DFT results

| formula | symmetry | system | functional | remark | result | lab value |
|---|---|---|---|---|---|---|
| Ba2SrTi3O9 | P4mm, #99 | -2.4% biaxial strain in the (001) plane | DFT-PBE | - | lattice parameter a 3.877 Å; cell length c 13.05 Å; ρ_calc 5.499 g/cc; mean nearest-neighbor separation 2.051 Å; d_min(Sr–first shell) 2.629 Å; first-shell Sr bond distance (max.) 3.063 Å | - |
| Sn2S3Se | - | sheet, +1.5% uniaxial strain along a shortest lattice vector | DFT-r2SCAN | - | lattice parameter a 3.769 Å; lattice parameter b 12.79 Å; mean nearest-neighbor separation 2.586 Å; out-of-plane distance between the outermost atoms 3.242 Å; d_min(Se–first shell) 2.696 Å; first-shell Se bond distance (max.) 2.700 Å | - |
| Hf2ZrMoN4 | P4mm, #99 | at 2 GPa | DFT-r2SCAN | - | lattice parameter a 3.171 Å; cell length c 9.000 Å; ρ_calc 11.01 g/cc; mean nearest-neighbor separation 2.167 Å; d_min(N–first shell) 2.073 Å; first-shell N bond distance (max.) 2.438 Å | - |
| niobium(IV) sulfide | P-3m1, #164 | +3% biaxial strain in the (0001) plane | PBE+D3(BJ) | - | lattice parameter a 3.416 Å; cell length c 5.654 Å; ρ_calc 4.563 g/cc; mean nearest-neighbor separation 2.485 Å; d_min(Nb–first shell) 2.485 Å; first-shell Nb bond distance (max.) 2.485 Å | NbS2 (P-3m1): a = 3.42, c = 5.938 Å (film, 293 K, synchrotron powder XRD); unstrained NbS2 (phase not stated): density = 4.6 g/cm³ |
| YPt2InP | P4/nmm, #129 | - | DFT-PBEsol | - | lattice parameter a 4.374 Å; cell length c 10.00 Å; ρ_calc 10.85 g/cc; mean nearest-neighbor separation 2.629 Å; d_min(Pt–first shell) 2.368 Å; first-shell Pt bond distance (max.) 2.643 Å | - |
| CuPt-ordered In2PAs | - | -1.5% biaxial strain in the (10-10) plane | DFT-r2SCAN | - | lattice parameter a 4.267 Å; cell length c 20.50 Å; ρ_calc 5.240 g/cc; mean nearest-neighbor separation 2.561 Å; d_min(As–first shell) 2.603 Å; first-shell As bond distance (max.) 2.617 Å | - |
| FeCo3 | Pmm2, #25 | -0.5% biaxial strain in the (001) plane | DFT-PBEsol | - | lattice parameter a 2.455 Å; lattice parameter b 4.027 Å; cell length c 4.289 Å; ρ_calc 9.111 g/cc; mean nearest-neighbor separation 2.455 Å; d_min(Co–first shell) 2.455 Å | - |
| Li2BiNbO6 | Amm2, #38 | +3% uniaxial strain along [010] | DFT-PBE | - | lattice parameter a 5.877 Å; lattice parameter b 6.980 Å; cell length c 7.603 Å; ρ_calc 4.385 g/cc; mean nearest-neighbor separation 1.934 Å; d_min(Nb–first shell) 1.791 Å | - |
| Ge5SiN8 | R-3m, #166 | - | DFT-PBE | - | lattice parameter a 5.819 Å; cell length c 14.23 Å; ρ_calc 6.008 g/cc; mean nearest-neighbor separation 1.926 Å; d_min(N–first shell) 1.890 Å; first-shell N bond distance (max.) 2.009 Å | - |
| Cd2SSe | R3m | - | DFT-PBEsol | - | lattice parameter a 4.212 Å; cell length c 20.67 Å; ρ_calc 5.267 g/cc; mean nearest-neighbor separation 2.553 Å | - |
| HfNb3O8 | Pmmm, #47 | - | DFT-r2SCAN | - | lattice parameter a 3.020 Å; lattice parameter b 6.865 Å; cell length c 6.941 Å; ρ_calc 6.752 g/cc; mean nearest-neighbor separation 2.031 Å; d_min(Hf–first shell) 2.054 Å | - |
| La2FeAlO6 | R-3, #148 | +0.75% biaxial strain in the (0001) plane | DFT-PBE | not the ground state | lattice parameter a 5.578 Å; cell length c 13.30 Å; ρ_calc 6.345 g/cc; mean nearest-neighbor separation 2.044 Å; d_min(Al–first shell) 1.932 Å; first-shell Al bond distance (max.) 1.932 Å | - |